We ran PBE on a neutral Zn-on-Mg antisite in Mg4ZnSe5 (I4/m) (30-atom cell) and found that its mean outward shift of the defect site's first shell of neighbours is -0.033 Å and its largest shift of a host atom is 0.065 Å.
When substitutional Ge on the In site (GeIn) in Ga3InSe2S2 (#156) (1 in 4) is calculated with MACE-MPA-0+D3(BJ) (machine-learned potential), the substitution energy is 0.71 eV.
We ran PBE on a (110)-oriented surface of ZB gallium arsenide (12.2 Å film) and found that its electron affinity is 4.06 eV. Measurements on it find an electron affinity of 4.07 eV (single crystal, (110) face, photoelectric threshold minus gap).
We ran r2SCAN+rVV10 on the (100) surface of Pb2SnSe3 (I4/mmm) (4.3 Å film) and found that its ionization potential is 4.94 eV.
We ran LDA on a sheet of HfSeTe (#156) (2 layers) and found that its density of states within about 0.2 eV of the Fermi level is 0.231 states/eV per atom.
When a sheet of CdGeCl6 (#146) (1 layer) is calculated with HSE06@PBE, the electron affinity is 4.84 eV.
When a (001)-oriented surface of rock-salt lead selenide (12.2 Å film) is calculated with PBE (remark: doubtful: it includes the strain energy of another functional's geometry), the surface energy is 0.16 J/m².
We ran PBE on the (110) surface of AlCu (P4/mmm) (9.8 Å film) (remark: doubtful: it includes the strain energy of another functional's geometry) and found that its surface energy is 1.05 J/m².
When a (0001)-oriented surface of α-quartz silica (9.1 Å film) is calculated with HSE06@PBE, the ionization potential is 9.73 eV. In the lab, SiO2 (amorphous) shows an ionisation energy of 9.4 eV.
When a (11-20)-oriented surface of ferroelectric lithium tantalate (#161) (10.3 Å film) is calculated with PBE (remark: doubtful: it includes the strain energy of another functional's geometry), the surface energy is 1.19 J/m².
We ran PBEsol on WSeS (P-6m2) and found that its computed widest gap near the Fermi level is 0.515 eV and its computed gap between filled and empty levels is 0.515 eV. In experiments on WSeS (P3m1), the optical gap is 1.89 eV (film, 1 layer, 4 K, reflectance contrast and photoluminescence).
When a sheet of Hf6Te5SeS6 is calculated with HSEsol (remark: doubtful: it includes the strain energy of another functional's geometry), the energy of mixing from HfSeS and HfTeS as such sheets is 0.042 meV/atom.
When 3C-silicon carbide (#216) is calculated with vdW-DF-cx, the volume is 10.6 Å³ per atom. As measured, it has a volume of 10.35 Å³/atom (diffraction).
We ran PET-MAD-S 1.6+D3(BJ) (machine-learned potential) on Mg2GeSiN4 (#7) and found that its bulk modulus is 169 GPa.
When a neutral Ag-on-Li antisite defect (AgLi) (next to 4 Ag and 4 Li) in InAgLi2 (#216) (32-atom cell, from the pure elements) is calculated with BLYP (remark: doubtful: it includes the strain energy of another functional's geometry), the formation energy is 0.67 eV.
We ran PBEsol on a (001)-oriented surface of B1 aluminum nitride (22.2 Å film) and found that its ionization potential is 4.73 eV. Experimentally, AlN (P63mc) has an ionisation energy of 9.5 eV (air-exposed epitaxial film, unchanged after sputter and anneal, synchrotron ARUPS).
When a (001)-oriented surface of B1 magnesium sulfide (10.4 Å film) is calculated with MACE-MPA-0 (machine-learned potential), the surface energy is 0.38 J/m².
When a (001)-oriented surface of LiF (lithium fluoride) (#225) (4.0 Å film) is calculated with PBEsol, the mean distance to the nearest neighbour is 1.977 Å, the distance between the film's outermost nuclei is 2.054 Å and the shortest distance between two atoms is 1.977 Å.
We ran LDA on r-boron nitride (#160) and found that its mean electron effective mass is 0.49 electron masses.
We ran LAK on K3NaTa2Nb2O12 (P-4m2) (remark: doubtful: it includes the strain energy of another functional's geometry) and found that its formation energy is -2.94 eV per atom.
We ran PBE on the (110) surface of LaB6 (Pm-3m) (5.9 Å film) and found that its work function is 4.83 eV. As measured, the (110) surface of LaB6 (Pm-3m) has a work function of 2.5 eV (single crystal, (110) face).
When the (11-20) surface of Ga2AsSb (P3m1) (4.2 Å film) is calculated with vdW-DF2 (remark: doubtful: it includes the strain energy of another functional's geometry), the surface energy is 0.30 J/m².
When Te substituting for Se in Ti2SeS (Imm2) (25% Te) is calculated with r2SCAN, the density of states within about 0.4 eV of the Fermi level is 0.325 states/eV per atom.
We ran PBEsol on ReTi (#65) and found that its density of states within about 0.2 eV of the Fermi level is 0.994 states/eV per atom and its mean Fermi velocity is 4.474 10⁵ m/s.
When a neutral Ag-on-Se antisite defect (AgSe) in AgSe (#216) (32-atom cell) is calculated with PBE, the mean outward shift of the defect site's first shell of neighbours is 0.354 Å and the largest shift of a host atom is 0.354 Å.
We ran PBE on the (0001) surface of LiAg2 (P-3m1) (6.8 Å film) and found that its mean distance to the nearest neighbour is 2.732 Å, its distance between the film's outermost nuclei is 4.294 Å and its shortest distance between two atoms is 2.732 Å.
We ran PBE on PbAg3 (#225) (remark: doubtful: the cell and its end members may not have kept one structure) and found that its energy of mixing from Pb and Ag in the Im-3m structure is 49.61 meV/atom.
When a neutral missing Si atom (VSi) (site 2 of 2) in ordered Ge0.5Si2.5N4 (#82) (28-atom cell, from the pure elements) is calculated with r2SCAN (remark: doubtful: it includes the strain energy of another functional's geometry), the formation energy is 10.48 eV.
We ran RPBE on B2 nickel monoaluminide and found that its density of states within about 0.2 eV of the Fermi level is 0.411 states/eV per atom and its mean Fermi velocity is 7.377 10⁵ m/s.
When Al3Ga3P2As3Sb (Cm) is calculated with LDA, the mean electron effective mass is 0.17 electron masses.
We ran r2SCAN on Ti2HfSrBa2O9 (#65) (remark: doubtful: the result may have an error that comes from the set-up or the analysis) and found that its mean electron effective mass is 0.75 electron masses.
We ran MACE-MPA-0+D3(BJ) (machine-learned potential) on Ba3Si6N2O12 (P-3) and found that its volume is 14.0 Å³ per atom.